Simulation summary

cubic Cu₂ZnPd (Fm-3m) by r²SCAN => density 9.616 g/cm³, mean distance to the nearest neighbour 2.559 Å, lattice constant a 5.910 Å, mean distance from Zn to its 8 nearest neighbours 2.559 Å, mean distance from Pd to its 8 nearest neighbours 2.559 Å
orthorhombic HfPb₂GeO₈ (Pmmm) by r²SCAN => computed band gap 0.4 eV
rhombohedral La₂Rh₃Ni (R-3m) by PBEsol+SOC => density of states within about 0.4 eV of the Fermi level 0.631 states/eV per atom
tetragonal Al₅As₄Sb (I-4m2) by PET-OMat-S (machine-learned potential) => energy of formation -0.4 eV/atom
monoclinic Nb₂TaMo (C2/m), with the lattice vectors of Nb₂WMo by LDA => computed band gap 0.0 eV
cubic Ti₈CN (Fm-3m) by r²SCAN => volume 15 Å³/atom
SmYO2Br2 (Imma), -1% biaxial strain in the (001) plane by HSE06+D3(BJ) => computed band gap 3.2 eV
layered perovskite K₂ZnF₄ by GGA-PBEsol => energy of formation -2.6 eV/atom
In2GaAl3Sb6 (P3m1) by r²SCAN => volume 31 Å³/atom
Sc2InAlN4 (R-3m), +1.5% biaxial strain in the (0001) plane by r²SCAN => lattice constant a 3.202 Å, lattice constant c 30.36 Å, density 5.317 g/cm³, mean distance to the nearest neighbour 2.218 Å, shortest distance from N to its first shell of neighbours 2.161 Å, longest distance from N to its first shell of neighbours 2.306 Å
rhombohedral La₂Ge₂Se (R-3m), 6 GPa by r²SCAN+SOC => density of states within about 0.2 eV of the Fermi level 0.323 states/eV per atom
CaNiAlSi2 (I-4m2), on the lattice of CaPdAlSi2 by GGA-PBEsol (remark: without LO-TO splitting) => top optical phonon 394 cm-1
BaZrO3 (I4/mcm) by Hartree-Fock+SOC (remark: doubtful) => volume 15 Å³/atom; vs experimental value: BaZrO3 (Pm-3m): volume = 14.73 Å³/atom (diffraction)
tetragonal SrHfSb (I4/mmm) by GGA-PBEsol => energy of formation -0.6 eV/atom
orthorhombic ZnCdAt₄ (P222₁), applied [010]–[001] shear of +3.6% by HSE06 => mean distance to the nearest neighbour 2.788 Å, shortest distance from Cd to its first shell of neighbours 2.896 Å, longest distance from Cd to its first shell of neighbours 2.908 Å
tetragonal La₃Cu (P4/mmm) by rMS-RPBEl (remark: doubtful: it includes the strain energy of another functional's geometry) => energy of formation -0.1 eV/atom
tetragonal KCaP (P4/nmm) by rMGGAC => hole mass (harmonic mean over directions) 0.773 m_e
monoclinic RhPt₅ (C2/m) by HSE06 => density of states within about 0.2 eV of the Fermi level 1.115 states/eV per atom
tetragonal Si₃GeSn₂ (I-4m2), +3% biaxial strain parallel to (001) by GGA-PBEsol (remark: without LO-TO splitting) => top optical phonon 347 cm-1
trigonal Hf₃Ta₂NbC₆ (P-3m1) by GGA-PBEsol => energy of formation -0.9 eV/atom
monoclinic Al₃GaGeAs₂Se (Cm) by GGA-PBEsol => energy of formation -0.4 eV/atom
rhombohedral FrKBr₂ (R-3m) by r²SCAN => hole mass (harmonic mean over directions) 1.421 m_e
tetragonal NaScO₂ (I4₁/amd) by vdW-DF3-opt1 => volume 11 Å³/atom; vs experimental value: NaScO2 (R-3m): volume = 11.77 Å³/atom (diffraction)
PbSn (R-3m), -2% uniaxial strain along [1-100] by GGA-PBEsol => density of states within about 0.2 eV of the Fermi level 0.187 states/eV per atom, energy relative to the unstrained cell 1.742 meV/atom, uniaxial stress, positive in tension -0.749 GPa